DFT results

1. AuBO2 (space group I-4m2): DFT (r2SCAN) ΔE_f -1.34 eV per atom
2. LiMnAs (space group P4/nmm), (001) surface: r2SCAN+rVV10 surface energy 0.50 J/m²
3. tetragonal ordered Cd₀.₂Zn₀.₈Te (space group I-4): DFT (r2SCAN) ΔE_f -0.56 eV per atom
4. orthorhombic FeMoF₆ (space group Imma): r2SCAN+U (remark: the magnetic order is undecided) magnetic moment per atom 0.25 μ_B/atom
5. trirutile Cr₂TeO₆: r2SCAN+U mean atomic volume 10.4 Å3/atom [measured: volume = 10.35 Å³/atom (diffraction)]
6. hexagonal Ti₃SiC₂ (space group P6₃/mmc): DFT (r2SCAN) rigidity modulus 149 GPa, modulus of elasticity in tension 356 GPa [measured: shear modulus = 143.8 GPa, Young's modulus = 343 GPa (300 K, resonant ultrasound spectroscopy)]
7. trigonal Mn₃RuGaSb₅ (space group P3m1): r2SCAN+rVV10 largest atom-resolved magnetic moment 4.27 μ_B, net magnetization 0.39 T, magnitude of the spin polarisation of the Fermi-level density of states 0.00 %, FM stabilisation energy against the most favourable competing order -6 meV per magnetic atom
8. orthorhombic SrCO₃(110) slab (space group Cmcm): DFT (r2SCAN) surface energy 0.28 J/m²
9. FeN (space group Fm-3m): DFT (r2SCAN) mean atomic volume 9.4 Å3/atom [measured: FeN (F-43m): volume = 9.99 Å³/atom (diffraction)]
10. monoclinic Li₆Ni₂CuN₃ (space group C2/m): DFT (r2SCAN) largest atom-resolved magnetic moment 0.65 μ_B, net magnetization 0.00 T, magnitude of the spin polarisation of the Fermi-level density of states 0.00 %, FM stabilisation energy against the most favourable competing order -17 meV per magnetic atom
11. tetragonal CrTi₂O₆ (space group P4₂/mnm): hybrid DFT (HSE06) theoretical E_g^dir 1.74 eV, volumetric mass density 4.51 g/cm³, energy relative to the most stable decomposition products 77 meV/atom
12. monoclinic HfIn (space group C2/c), without spin polarization: DFT (r2SCAN) mean atomic volume 22.3 Å3/atom